Computed values

DFT-PBE gives monoclinic Hf1 O8 Si1 Ti2 (space group C2/m) ((001) in-plane biaxial strain of +2%) a volume of 10.6 Å³/atom.
Experiment gives AlSb (F-43m) a volume of 28.86 Å³/atom (diffraction). CHGNet 0.3.0+D3(BJ) (machine-learned potential) predicts that AlSb (aluminum antimonide) has a volume of 28.8 Å³/atom.